We ran r²SCAN on Ag₃Al₂O₄ (P3̄m1) and found that its average surface energy of the equilibrium crystal shape is 1.09 J/m2, its percentage of total facet area from the dominant form in the equilibrium morphology is 47 %, its particle flatness (Wulff model) is 1, its elongation of the Wulff shape is 1.52, its degree of sphericity of the equilibrium crystal habit is 0.86 and its formation energy of a 5-nanometer particle is -1.814 eV per atom.
When Ba₃NbVO₇(O₂) (P1) is calculated with r²SCAN, the E_f is -2.9 eV per atom.
We ran r2SCAN+rVV10 on Ta₂Sn (P4/nmm) and found that its E_f is 0.0 eV per atom.
When Y₃SbO₆ (I2₁3) is calculated with HSE, the calculated direct band gap is 3.53 eV, the calculated band gap in the presence of spin-orbit coupling is 3.52 eV, the crystallographic density D_x is 5.33 g/cm³ and the energy relative to competing phases is 123 meV per atom.
We ran r²SCAN on Ti₁₂Tl₅C₈ (P6̄m2) and found that its shear modulus is 99 GPa.
We ran r2SCAN+U on PbCu₂O₄ (P4/mnc) and found that its shear modulus is 24 GPa and its Young's modulus of elasticity is 65 GPa.
When the Ti₅C₄O₂(0001) surface (P3̄m1) is calculated with the study of adsorption in BEEF-vdW (on RPBE's structures), the BEEF-vdW ensemble spread of the H* binding energy is 0.17 eV.
When NbPo₂ (P6₃/mmc) is calculated with r2SCAN+rVV10, the E_f is -0.2 eV per atom.
We ran r2SCAN+rVV10 on alpha-vanadium oxysulfate (P4/n) and found that its atomic volume is 11 Å³ per atom. Measurements on VO(SO4) (P4/n) find a volume of 11.48 Å³/atom (diffraction).
We ran r2SCAN+U+rVV10 on Ti(OH)₄ (Fdd2) and found that its net magnetic moment μ is 0.0 μB/atom.
We ran rev-vdW-DF2 on Bi₂TeS₂ (P3m1) and found that its E_f is -0.3 eV per atom.
When Cs₂Cu₃Au₃S₄ (Cm) is calculated with r2SCAN+rVV10, the atomic volume is 22 Å³ per atom.
We ran r²SCAN on the Sr₅NiCu₄(010) surface (Cmcm) (non-spin-polarized) and found that its electron work function is 2.3 eV.
When La₃O (I4/mmm) is calculated with r²SCAN, the E_f is -1.5 eV per atom.
We ran r²SCAN on Pd₂SbTe₂ (P6₃/mmc) and found that its E_f is -0.4 eV per atom.
We ran r²SCAN on ZnAl2SiN4 (I-42m) and found that its calculated direct band gap is 4.06 eV.